Simulation summary

[r2SCAN] KAlO3 in P4mm: ρ × λ parallel to the c axis = 186.3 10⁻¹⁶ Ω m²
[PET-OMat-S (machine-learned potential)] Nb2V3Al in #166: V/N = 15.4 Å3/atom
[PBEsol] ordered Si0.5Sn0.5 in #156: heat of formation = 0.14 eV per atom
[PBEsol] α-GaN: V/N = 11.4 Å3/atom [lab value: volume 11.52 Å³/atom (diffraction)]
[PBEsol] ordered ScZn0.75Mg0.25 in #166: heat of formation = -0.28 eV per atom
[PBEsol] PbNi2Sn2O7 in #139, using the BaNi2Sn2O7 cell parameters: lowest zone-center optical phonon frequency (negative if imaginary) = -82.27 1/cm
[PBEsol] BiSb3In4O12 in #6: ε(0) = 37.0
[WC] SrLa2TiO6 in #148: heat of formation = -3.38 eV per atom
[r2SCAN] HgScAu2Si2 in P-6m2, +3% biaxial strain in the (0001) plane: a-axis length = 4.354 Å, cell length c = 6.954 Å, density = 10.12 g/cc, average distance from each atom to its closest neighbor = 2.677 Å, minimum distance from Si to its nearest neighbors = 2.542 Å, longest center-to-vertex distance in the Si coordination polyhedron = 2.817 Å
[r2SCAN] Rb3K3Hg3Te2Se in Imm2: a-axis length = 5.878 Å, lattice parameter b = 17.68 Å, cell length c = 8.377 Å, density = 4.995 g/cc, average distance from each atom to its closest neighbor = 3.528 Å, minimum distance from Rb to its nearest neighbors = 3.462 Å
[PBEsol] β-SiC, ε_biax = +1% in the (111) plane, all other strains zero: calculated band-gap energy = 1.20 eV [lab value: unstrained SiC (β (cubic, 3C), F-43m): band gap 2.3 eV]
[PBEsol] Cd2MgSe2Te in #71: V/N = 23.3 Å3/atom
[r2SCAN] Ni2In3 in #164, (11-20) biaxial strain, ε = -1%: V/N = 17.4 Å3/atom [lab value: unstrained Ni2In3 (P-3m1): volume 17.65 Å³/atom (diffraction)]
[r2SCAN] LaY2O4I in #123, using the LaSb2O4I cell parameters: calculated band-gap energy = 2.34 eV
[WC] Zn5Hg3S8 in P3m1: m_h* (harmonic average over directions) = 0.355 m₀
[PET-OMat-S (machine-learned potential)] Nb3Cu2Al in #123: heat of formation = -0.05 eV per atom
[MACE-MPA-0 (machine-learned potential)] PdCuAsO in P4/nmm (remark: without LO-TO splitting): highest optical phonon frequency at Γ = 449 1/cm
[LDA] AgGaSSe in #12, using the InGaSSe cell parameters: N(E) within ~0.2 eV of E_F = 0.500 states/eV per atom
[MACE-MPA-0 (machine-learned potential)] LuGeS in P4/nmm: V/N = 19.4 Å3/atom
[HSE06] InAu2Sb in #6 (remark: doubtful: it relaxed to a cell whose proportions differ from the given one's by over 8%): V/N = 22.0 Å3/atom
[PBEsol] KBa2O6I in #225: V/N = 15.8 Å3/atom
[vdW-DF2] CaHgO2 in P63/mmc: stiffness matrix element C13 = 45.37 GPa, stiffness matrix element C33 = 223.6 GPa, stiffness matrix element C44 = 5.14 GPa, Poisson's ratio (Voigt–Reuss–Hill average) = 0.374
[r2SCAN] Rb2NaInF6 in I4/m, +3.6% biaxial strain in the (110) plane: V/N = 17.1 Å3/atom
[PET-OMat-S (machine-learned potential)] Sr4Zn2SbAsBi2 in #8 (remark: doubtful: the cell and its end members may not have kept one structure): mixing enthalpy with respect to Cmc21 Sr2ZnAsBi and Cmc21 Sr2ZnSbBi = 6.212 meV/atom
[PBEsol] Li5AuCu4 in Cmmm: V/N = 13.1 Å3/atom
[HSE06] MgLaCu2 in #225, (111) biaxial strain, ε = +3.6% (remark: doubtful): strain energy per atom = 7.655 meV/atom
[HSE06] RuCoNiAl3 in #99, (110) biaxial strain, ε = -1% (remark: without LO-TO splitting): highest optical phonon frequency at Γ = 430 1/cm
[HSE06] NaSbSe3 in C2/m, on the lattice of NaPSe3: calculated min. direct gap = 1.443 eV
[r²SCAN+SOC] Hf2WSn3 in #166: heat of formation = 0.25 eV per atom
[HSE06] LiAlC in #216: calculated band-gap energy = 1.56 eV
[MACE-MPA-0 (machine-learned potential)] Cd2SnSiBi4 in #82: V/N = 36.9 Å3/atom
[r2SCAN] BaCa2F6 in #71: heat of formation = -4.17 eV per atom